PET-MAD-S 1.6 (machine-learned potential) run on orthorhombic ordered Sn₀.₁₂₅Ge₀.₈₇₅ (space group Pmm2, No. 25) finished: ΔEf = 0.02 eV atom⁻¹
GGA-PBEsol run on rhombohedral GaSbPAs (space group R3m, No. 160) finished: N(E) within ~0.2 eV of EF = 0.151 states/eV per atom, average vF = 5.032 10⁵ m/s
mBJ run on monoclinic ordered Si₀.₅Ge₂.₅N₄ (space group Pm, No. 6) finished: effective mass of electrons = 0.33 m0
GGA-PBE run on R8 Si (space group R-3), +2% biaxial strain in the (0001) plane (remark: without LO-TO splitting) finished: ω_max(Γ) = 446 cm-1 [lab value: unstrained Si (diamond cubic, Fd-3m): highest zone-centre phonon 520.4 cm⁻¹ (Raman spectroscopy)]
GGA-PBEsol run on tetragonal Cu₄Ag₂Ni (space group I4mm, No. 107), (001) in-plane biaxial strain of -4.5% finished: N(E) within ~0.2 eV of EF = 0.408 states/eV per atom, total energy per atom referenced to zero strain = 10.15 meV atom⁻¹
TPSS run on trigonal SnTiS₄ (space group P3̄m1, No. 164) finished: hole effective mass (harmonic mean over directions) = 0.653 m0
r²SCAN run on hexagonal PbLiSi (space group P6₃/mmc, No. 194), using the LiPbGe cell parameters (remark: without LO-TO splitting) finished: ω_max(Γ) = 284 cm-1
GGA-PBEsol run on Na2Cd3Te4 (space group P-43m) finished: hole effective mass (harmonic mean over directions) = 0.248 m0, Voigt–Reuss–Hill shear modulus = 8.33 GPa, Young's modulus (Voigt–Reuss–Hill average) = 22.84 GPa, elastic stiffness constant C11 = 40.62 GPa, elastic stiffness constant C12 = 23.92 GPa